Formula, Space group, System, Functional, Remark, Computed band-gap energy [eV], observed
Mg3ZnO4, "Pm-3m, No. 221", -, HSE06, -, 4.07, -
Ba4MgSe5, "R-3m, No. 166", -, HSE06, -, 2.66, -
In4Se3S, "R3m, No. 160", at a pressure of 1 GPa, LDA, -, 0.31, -
Sr2NbO4, "I4/mmm, No. 139", [110] axis strained uniaxially by +2%, HSEsol, -, 0.00, -
Sb4O2S2TeSe, "Cm, No. 8", -, r2SCAN+D3(BJ)+SOC, -, 0.81, -
KNa2AuSe2, "Pnnm, No. 58", -, PBEsol, -, 2.24, -
CaRhGe3, "I4mm, No. 107", -, BEEF-vdW, -, 0.00, -
MgY4Se7, "Cm, No. 8", "ε = +3% along [010], all other strain components zero", DD-RSH-CAM, -, 1.80, -
AlCu, "P2_1/m, No. 11", -, LDA, -, 0.00, "AlCu (body-centered orthorhombic): band gap 0 eV (metallic, no gap)"
Ba2SrAl2As4, "C2/m, No. 12", -, sX-LDA, -, 0.49, -
ZnLa2, C2/c, on the lattice of MgLa2, MS2, -, 0.00, -
V2Ga3, "C2/m, No. 12", same cell size and shape as V2Al3, HSE12, -, 0.00, -
HgSnAsSb, "R3m, No. 160", -, HSE06, -, 0.00, -
MgZn2S2Se, "P3m1, No. 156", -, evGW0@r2SCAN, -, 3.33, -
ScInAl2N4, C2/m, +2% biaxial strain in the (001) plane, PBEsol, -, 1.85, -
AlB2-type CrB2, P6/mmm, +2.25% biaxial strain in the (11-20) plane, PBEsol, -, 0.00, "unstrained CrB2 (P6/mmm): band gap 0 eV (a metal, no gap)"
Sc2O3 (scandium oxide), "C2/m, No. 12", same cell size and shape as Ga2O3, LDA, "doubtful: a control may not isolate what it is meant to, or may not be quite as described", 2.99, "unstrained Sc2O3 (Ia-3): optical gap 5.65 eV (polycrystal, Tauc analysis of the UV absorption edge)"
CoPt3Si8, Cmmm, -, HSE06, -, 0.00, -
LiBiS2, "R-3m, No. 166", "biaxially strained by +1.5% in the (0001) plane, cell otherwise fixed", HSE06, -, 2.00, -
BiYF6, "Fm-3m, No. 225", -, GAM, -, 5.54, -
BaScGeF, "P4/nmm, No. 129", "biaxial ε_∥ = +2%, (110) plane", PBEsol, -, 0.52, -
Ba2AgCuSb2, "P-6m2, No. 187", -, HSE06, -, 0.46, -
NbMoCu6, "P4/mmm, No. 123", -, HSE06, -, 0.00, -
cubic diamond (carbon), -, strained +4.5% in shear between [110] and [001], HSE06, -, 5.19, "unstrained C (diamond, Fd-3m): band gap 5.5 eV (298 K)"